Computed values

## hexagonal MgCo6Ge3Si3 in #187, biaxially strained by +2.4% in the (0001) plane
PBE results
cell volume per atom: 13.0 A^3/atom

## trigonal Ti2NbCP2 in #156
LDA (VWN) results
density of states N(E) averaged over approximately E_F ± 0.2 eV: 0.600 states/eV per atom

## orthorhombic WMo2ReS8 in #25, +3% uniaxial strain parallel to [100]
PBE+D3(BJ) results
calculated energy gap: 0.00 eV

## Co2Au3In3 in P3m1, +1.5% uniaxial strain along [0001]
LDA results
magnetic moment per atom: 0.32 Bohr magnetons per atom

## rutile GeO2 in P42/mnm
PBEsol results
electron effective mass m*: 0.23 m0

## trigonal Hf6CN5 in #164
PBE results
cell volume per atom: 11.8 A^3/atom

## PtAl2 in Fm-3m, on the lattice of PtIn2
PET-OMat-S (machine-learned potential) results
G_H: 28.06 GPa
polycrystalline Young's modulus (Hill): 62.52 GPa
elastic stiffness c11: 57.85 GPa
elastic stiffness c12: 11.57 GPa
elastic stiffness c44: 31.92 GPa

## diamond (C)
CHGNet 0.3.0 (machine-learned potential) results
empirical Vickers hardness estimate: 37.08 GPa
longitudinal wave velocity of the polycrystalline aggregate: 13.58 km s⁻¹
polycrystalline shear wave velocity: 8.377 km s⁻¹
Debye temperature (elastic): 1540 K
experimental value: Knoop hardness = 7000 kgf/mm² (diamond, 298 K), longitudinal speed of sound = 18 km/s (diamond, 293 K), transverse speed of sound = 12300 m/s (diamond), Debye temperature = 2200 K (diamond, single crystal, calorimetric)

## orthorhombic AuAlF4 in #65
GW (G0W0 from PBE) results
calculated direct band gap: 3.220 eV

## orthorhombic AgCu3Ni2Sn2 in #38, +3% (010) biaxial strain, out-of-plane dimension fixed
PBE results
average nearest-neighbor distance ⟨d_NN⟩: 2.684 Å
shortest Sn–neighbor distance in the first coordination shell: 2.717 Å
distance from tin to the furthest atom in its first coordination sphere: 2.955 Å

## rutile WO2 in P42/mnm, -2.4% biaxial strain in the (001) plane
PBEsol results
unit-cell parameter a: 4.847 Å
c: 2.727 Å
volumetric mass density: 11.19 g/cm^3
average nearest-neighbor distance ⟨d_NN⟩: 1.935 Å
shortest O–neighbor distance in the first coordination shell: 1.935 Å
distance from oxygen to the furthest atom in its first coordination sphere: 2.022 Å
experimental value: unstrained WO2 (monoclinic, P21/c): density = 10.82 g/cm³ (X-ray density)

## Ge2Sb2Te5 in P1
PBEsol results
unit-cell parameter a: 6.029 Å
b: 7.313 Å
c: 7.313 Å
volumetric mass density: 6.317 g/cm^3
average nearest-neighbor distance ⟨d_NN⟩: 2.859 Å
experimental value: Ge2Sb2Te5 (trigonal, P-3m1): density = 6.35 g/cm³ (single crystal, X-ray density)

## ordered As2Se1.5S1.5, two-dimensional structure
PBEsol results
unit-cell parameter a: 4.141 Å
b: 11.70 Å
average nearest-neighbor distance ⟨d_NN⟩: 2.317 Å
thickness d from the bottommost to the topmost atom: 2.816 Å
shortest Se–neighbor distance in the first coordination shell: 2.390 Å
distance from selenium to the furthest atom in its first coordination sphere: 2.461 Å

## monoclinic Pb4Cd4S7Se in #8
PBEsol results
cell volume per atom: 28.3 A^3/atom

## Ba2SrPbO in P4/mmm, +2.4% biaxial strain in the (001) plane
PET-MAD-S 1.6 (machine-learned potential) results
lowest q = 0 optical phonon frequency ν_opt (minus sign if imaginary): 45.32 cm^-1

## orthorhombic CrAsO4 in #63
PET-OMat-S+D3(BJ) (machine-learned potential) results
remark: not the ground state
cell volume per atom: 11.5 A^3/atom

## tetragonal Nb2MoRu9 in #123, biaxially strained by -3% in the (110) plane
r²SCAN results
unit-cell parameter a: 3.844 Å
c: 11.26 Å
volumetric mass density: 11.91 g/cm^3
average nearest-neighbor distance ⟨d_NN⟩: 2.645 Å
shortest Mo–neighbor distance in the first coordination shell: 2.645 Å
distance from molybdenum to the furthest atom in its first coordination sphere: 2.790 Å

## tetragonal LaOI in #129
PBEsol results
lowest q = 0 optical phonon frequency ν_opt (minus sign if imaginary): 59.28 cm^-1
ε_∞ (isotropic average): 4.939
direction-averaged n(0): 2.222
Δn (n_e − n_o): -0.162

## Heusler TiCo2Sn, at a pressure of 3 GPa
LAK results
magnetic moment per atom: 0.50 Bohr magnetons per atom
experimental value: TiCo2Sn (L2_1 Heusler, Fm-3m) at ambient pressure: saturation moment per atom = 0.4925 μB (5 K, SQUID magnetometry)

## monoclinic Ga5AlP5As in #8
PBE results
cell volume per atom: 21.9 A^3/atom

## monoclinic MgCdZn4O6 in #10, biaxially strained by +0.8% in the (001) plane
PBE results
E(ε) − E(0): 1.274 meV/atom
half-trace of the in-plane stress tensor (compression negative): 2.355 GPa

## Pt2ReGa in Fm-3m
MS2 results
density of states N(E) averaged over approximately E_F ± 0.2 eV: 1.103 states/eV per atom
mean Fermi speed: 3.008 10⁵ m/s

## beta-SnSe in Cmcm, +1.5% biaxial strain in the (010) plane
LDA results
E(ε) − E(0): 4.724 meV/atom
half-trace of the in-plane stress tensor (compression negative): 1.971 GPa

## CdHgSe2 in R3m
PBE results
remark: without LO-TO splitting
highest phonon wavenumber at q = 0 (without LO–TO splitting): 170 cm^-1